Measurements on PbTiO3 (P4mm) find a volume of 12.62 Å³/atom (298 K, diffraction).
Task: estimate the DFT-PBE result for cubic PbTiO3 (Pm-3m).
Answer: volume 12.5 Å^3/atom

Q: What does SevenNet-l3i5 (machine-learned potential) give for Sn3SSe2 (Cmmm)?
A: The volume is 26.8 Å^3/atom.

As measured, Na3Sb (P63/mmc) has a volume of 29.48 Å³/atom (diffraction).
Task: estimate the DFT-PBEsol result for cubic Na3Sb (Fm-3m).
Answer: volume 25.8 Å^3/atom

Task: estimate the PET-OMAD-S (machine-learned potential) result for TiW (Pm-3m, No. 221) ((001)-plane biaxial strain: -0.5%).
Answer: volume 15.5 Å^3/atom

Q: What does PET-OMAD-S (machine-learned potential) give for ScInAlN3 (Cm, No. 8) ((001)-plane biaxial strain: -1.2%)?
A: The volume is 13.1 Å^3/atom.

Q: What does GFN1-xTB (tight binding) give for ordered Ge0.2Si0.8 (R-3m, No. 166) ((0001)-plane biaxial strain: -1.5%)?
A: The volume is 22.0 Å^3/atom.

Experimentally, BeO (P63mc) has a volume of 6.90 Å³/atom (diffraction).
Task: estimate the SevenNet-0 (machine-learned potential) result for wurtzite beryllium monoxide (P63mc, No. 186).
Answer: volume 7.0 Å^3/atom

Task: estimate the PBE+D3(BJ) result for ordered Hf0.5Ti0.5S2 (P-3m1, No. 164) ((0001)-plane biaxial strain: -1%).
Answer: volume 19.6 Å^3/atom

Experiment gives Cu3SbSe4 (I-42m) at ambient pressure a volume of 22.59 Å³/atom (diffraction).
Q: What does DFT-PBE give for Cu3SbSe4 (R3m, No. 160) (3 GPa)?
A: The volume is 22.4 Å^3/atom.

Experiment gives CuPd (Pm-3m) a volume of 13.34 Å³/atom (diffraction).
Task: estimate the DFT-PBE result for B2 CuPd (Pm-3m, No. 221).
Answer: volume 13.8 Å^3/atom

As measured, unstrained SrF2 (Fm-3m) has a volume of 15.54 Å³/atom (diffraction).
Task: estimate the PBE+D3(BJ)+SOC result for fluorite-type strontium difluoride ((110)-plane biaxial strain: +1%).
Answer: volume 16.4 Å^3/atom

Task: estimate the SevenNet-l3i5 (machine-learned potential) result for Hf3Fe6Sn2C (P-3m1, No. 164).
Answer: volume 15.0 Å^3/atom

In experiments on unstrained NiFe (P4/mmm), the volume is 11.49 Å³/atom (diffraction).
Q: What does SevenNet-l3i5 (machine-learned potential) give for NiFe (P-6m2) (-1.6% uniaxial strain along [1-100])?
A: The volume is 11.2 Å^3/atom.

Task: estimate the rev-vdW-DF2 result for ordered GeS0.5Se0.5 (P21/m, No. 11).
Answer: volume 22.3 Å^3/atom

Q: What does PET-OMat-S (machine-learned potential) give for IrPt2 (Immm, No. 71)?
A: The volume is 15.2 Å^3/atom.

Task: estimate the SevenNet-0 (machine-learned potential) result for RbTl2Bi (Fm-3m, No. 225).
Answer: volume 35.4 Å^3/atom

Q: What does DFT-PBEsol give for Re2Cr (P-3m1) (+2.4% biaxial strain in the (10-10) plane)?
A: The volume is 14.1 Å^3/atom.

As measured, IrO2 (P42/mnm) has a volume of 10.68 Å³/atom (diffraction).
Task: estimate the DFT (r2SCAN) result for fluorite iridium(IV) oxide.
Answer: volume 9.9 Å^3/atom

Q: What does DFT-PBEsol give for AgInPt3O8 (R3m, No. 160)?
A: The volume is 12.7 Å^3/atom.

In experiments on Rb2PdI6 (Fm-3m), the volume is 38.87 Å³/atom (diffraction).
Q: What does PET-OMat-S (machine-learned potential) give for Rb2PdI6 (Fm-3m)?
A: The volume is 41.7 Å^3/atom.

Task: estimate the DFT-PBEsol result for InLiO (C2/m, No. 12).
Answer: volume 16.3 Å^3/atom

Q: What does PBE+U give for Mn4CdO8 (R-3m, No. 166)?
A: The volume is 13.3 Å^3/atom.

Q: What does revTPSS give for Cu2NiPbS4 (I-4) (-1.6% uniaxial strain along [001])?
A: The volume is 19.6 Å^3/atom.

In the lab, PbS (Fm-3m) shows a volume of 26.06 Å³/atom (250 K, diffraction).
Q: What does r²SCAN+rVV10 give for PbS (P63/mmc) (started as NiAs type)?
A: The volume is 26.6 Å^3/atom.

Task: estimate the PBE+D3(BJ) result for Sb2SSeI2 (Pmn21, No. 31) (uniaxial strain ∥ [010]: +2.4%).
Answer: volume 30.3 Å^3/atom

Q: What does GFN1-xTB (tight binding) give for SnGe3 (R3m)?
A: The volume is 26.2 Å^3/atom.

Q: What does SevenNet-l3i5 (machine-learned potential) give for Nb5C2N3 (R-3m, No. 166) (2 GPa)?
A: The volume is 11.1 Å^3/atom.

Q: What does DFT-PBE give for AuSb4 (Ccce, No. 68)?
A: The volume is 27.5 Å^3/atom.

Q: What does DFT-PBEsol give for Fe2CoMn (P4/mmm, No. 123)?
A: The volume is 10.8 Å^3/atom.

Q: What does MACE-MPA-0 (machine-learned potential) give for HfZr2NbO8 (P-4m2, No. 115) (uniaxial strain ∥ [100]: +3%)?
A: The volume is 11.5 Å^3/atom.

Q: What does SevenNet-0 (machine-learned potential) give for TiTaNbCo9 (Amm2, No. 38)?
A: The volume is 11.9 Å^3/atom.

Task: estimate the DFT-PBE result for Ba2ZrTe4 (I4/mmm, No. 139).
Answer: volume 39.5 Å^3/atom